DFT results

Band-to-band tunnelling model with HSE06 gap and PBE momentum matrix elements gives a 20-µm-thick zinc-blende SiC drift layer with a doping concentration of 7×10¹⁵ cm⁻³ (remark: an upper limit) a log₁₀ J_tun at breakdown of -20 A/cm².
DFT (r2SCAN) predicts that ScRu3C [Pm-3m, #221] has a magnetic moment of 0.0 μB/atom.
VASP (PBEsol with hybrid band edges) gives germanium-doped GaAs containing 30 mol% AlAs, with a dopant concentration of 10^18 cm⁻³, grown at 800 °C and anion share 0.5 a log₁₀ of the hole density in cm⁻³ of 16.01 and a supersaturation Δμ of -0.331 eV.
the learned potential PET-MAD, at its own relaxed structure and not DFT's predicts that SrPt [Pm-3m, #221] has a volume V after geometry optimisation with a machine-learned force field of 24.46 Å^3/atom, a MLIP formation energy (MLIP-relaxed structures) of -0.788 eV per atom and a ΔE_MLIP vs. competing phases (all phases MLIP-relaxed) of 101 meV atom⁻¹.
DFT (r2SCAN) predicts that BaPdPb [Pnma, #62] has a ΔHf of -0.7 eV per atom.
r²SCAN+rVV10 gives Al(CN)3 [Fm-3m, #225] a crystallographic density Dx of 1.25 g/cm3, a ΔE vs. competing phases of 466 meV atom⁻¹ and a cohesive energy of the solid of 5.92 eV per atom.
HSE (33% exact exchange) defect energies in mass action gives GaSb grown at 700 °C (anion share 0.75) with Cd at a doping level of 10^20.45 cm⁻³ a supersaturation Δμ of 0.234 eV.
DFT (PBE) gives the La5Tl3 (0001) surface [P6_3/mcm, #193] a work function of 2.7 eV.
DFT (r2SCAN) predicts that LaRh3Si2 [Imma] has a calculated bandgap of 0.0 eV. Experiment gives it a band gap of 0 eV (a metal, no gap).
DFT (r2SCAN) gives a hydrogen interstitial defect (H_i) in Pd13Tl3 [Im-3m, #229] an E_bind (single H interstitial) of 0.24 eV, an excess volume of the cell with one added H atom over the pristine cell of 4.0 Å3 and a H-induced change in net cell magnetic moment (one atom added) of 0.00 μ_B.
r²SCAN+rVV10 gives NaGaSiTe4 [I-4] an atomic volume of 33 Å^3/atom.
DFT (r2SCAN) predicts that AlB4O6N [P6_3mc, #186] has a magnetic moment of 0.0 μB/atom.
DFT (r2SCAN) predicts that alpha-silver aluminate has an atomic volume of 11 Å^3/atom. Experiment gives AgAlO2 (P63/mmc) a volume of 11.09 Å³/atom (diffraction).
VASP (PBEsol) predicts that WS2 grown at 1000 °C (anion share 0.7) with Nb at a doping level of 10^20.7 cm⁻³ has a log₁₀ of the hole density in cm⁻³ of 20.70, a solid solubility as log10(atoms/cm³) of 20.81 and a supersaturation Δμ of -0.0877 eV.
VASP (PBE, rigid bands) predicts that H|Si1Ge1|Br at −1.5% strain with 25×10¹² electrons per cm² has a voltage on the gate of 3.24 V and a capacitance equivalent thickness of 1.65 nm.
DFT (PBE) gives CsCl-type ZrIr an atomic volume of 18 Å^3/atom. When it is measured, the volume is 18.26 Å³/atom (diffraction).